{"compound": "C15 CaPd2", "method": "r2SCAN", "formation energy [eV/atom]": -0.72}
{"compound": "Bi3SbI4", "space_group": "Cm", "method": "r2SCAN+rVV10", "formation energy [eV/atom]": -0.32}
{"compound": "magnesium beryllium phosphide MgBe2P2", "space_group": "P-3m1", "method": "HSE06", "formation energy [eV/atom]": -0.57}
{"compound": "TbPdSb", "space_group": "F-43m", "method": "PBE", "formation energy [eV/atom]": -1.12}
{"compound": "cesium copper iron oxide Cs2CuFeO4", "space_group": "I-4", "method": "r2SCAN+U", "formation energy [eV/atom]": -1.36}
{"compound": "BaZn2Ga2", "space_group": "I4/mmm", "method": "r2SCAN", "formation energy [eV/atom]": -0.39}
{"compound": "tin niobium oxide SnNbO3", "space_group": "P-1", "method": "r2SCAN+rVV10", "formation energy [eV/atom]": -2.23}
{"compound": "Li2BaCdS3", "space_group": "P63mc", "method": "r2SCAN+rVV10", "formation energy [eV/atom]": -1.50}
{"compound": "Li2BO2", "space_group": "C2/m", "method": "HSE06", "formation energy [eV/atom]": -2.11}
{"compound": "intermetallic Zr6NiGa2", "space_group": "P-62m", "method": "r2SCAN", "formation energy [eV/atom]": -0.44}
{"compound": "hcp hafnium", "space_group": "P63/mmc", "method": "PBE", "formation energy [eV/atom]": 0.00}
{"compound": "Ba3Zr3O6(BO3)2", "space_group": "P-62m", "method": "r2SCAN", "formation energy [eV/atom]": -3.38}
{"compound": "Li7Fe2O2Cl9", "space_group": "Immm", "method": "r2SCAN+U+rVV10", "formation energy [eV/atom]": -1.85}
{"compound": "vanadium pentoxide (V2O5)", "space_group": "Cmcm", "method": "r2SCAN+rVV10", "formation energy [eV/atom]": -2.45, "experiment": "V2O5 (orthorhombic, Pmmn): formation enthalpy -1551 kJ/mol (298 K)"}
{"compound": "K2S3", "space_group": "Cmc21", "method": "r2SCAN", "formation energy [eV/atom]": -0.95, "experiment": "formation enthalpy -467.3 kJ/mol (powder, 298.15 K, National Bureau of Standards selected value from evaluated thermochemical measurements)"}
{"compound": "niobium monoxide (NbO)", "space_group": "Pm-3m", "method": "r2SCAN", "formation energy [eV/atom]": -2.22, "experiment": "formation enthalpy -405.8 kJ/mol (298 K)"}
{"compound": "HfSnO4", "space_group": "P21212", "method": "r2SCANh", "formation energy [eV/atom]": -2.81}
{"compound": "ordered W0.5Mo0.5O3", "space_group": "R3m", "method": "HSE06", "formation energy [eV/atom]": -1.98}
{"compound": "Fe3Al", "space_group": "P63/mmc", "method": "r2SCAN", "formation energy [eV/atom]": -0.14, "experiment": "Fe3Al (Fm-3m): formation enthalpy -78 kJ/mol (assessed experimental data)"}
{"compound": "intermetallic CoRh", "space_group": "Pm-3m", "method": "r2SCAN", "formation energy [eV/atom]": -0.01}
{"compound": "zircon-type lutetium orthovanadate", "method": "r2SCAN", "formation energy [eV/atom]": -3.25}
{"compound": "intermetallic TaOs", "space_group": "Pmma", "method": "PBE", "formation energy [eV/atom]": -0.23}
{"compound": "H2SiO2", "space_group": "P41212", "method": "r2SCAN", "formation energy [eV/atom]": -1.80}
{"compound": "zincospiroffite (Zn2Te3O8)", "method": "r2SCAN", "formation energy [eV/atom]": -1.28, "experiment": "formation enthalpy -1722 kJ/mol (powder, 298.15 K, acid-solution calorimetry in 5 N HCl)"}
{"compound": "Cu2MgSe2", "space_group": "P-3m1", "method": "HSEsol", "formation energy [eV/atom]": -0.70}
{"compound": "double perovskite strontium copper tungstate", "method": "PBE", "formation energy [eV/atom]": -2.24}
{"compound": "Y2RhPt4Si3", "space_group": "Ibam", "method": "r2SCAN", "formation energy [eV/atom]": -1.17}
{"compound": "calcium magnesium rhodium hydride CaMgRhH5", "space_group": "Imm2", "method": "r2SCAN", "formation energy [eV/atom]": -0.51}
{"compound": "Ti2SiB2", "space_group": "P63/mmc", "method": "r2SCAN", "formation energy [eV/atom]": -0.89}
{"compound": "lithium lanthanum bismuth iodide LiLa2BiI6", "space_group": "Cm", "method": "r2SCAN+D4", "formation energy [eV/atom]": -1.51}
{"compound": "GeC4F3", "space_group": "P2", "system": "no spin", "method": "r2SCAN+rVV10", "formation energy [eV/atom]": -1.17}
{"compound": "Cu3Zn(OH)6Cl2", "space_group": "P-3m1", "method": "r2SCAN+rVV10", "formation energy [eV/atom]": -1.06}